cubic ZrO2 (Fm-3m), at 12 GPa
functional: GGA-PBE
V/N: 11 Å^3/atom
expt.: ZrO2 (Fm-3m) at ambient pressure: volume = 10.99 Å³/atom (diffraction)

Ta2WNbSe8 (P3m1)
functional: PBE+D3(BJ)
density: 8.388 g/cc
mean nearest-neighbor separation: 2.579 Å
unit cell dimension a: 3.382 Å
c lattice constant: 25.38 Å
mean distance d_avg of the 6 nearest atoms from the Nb site: 2.586 Å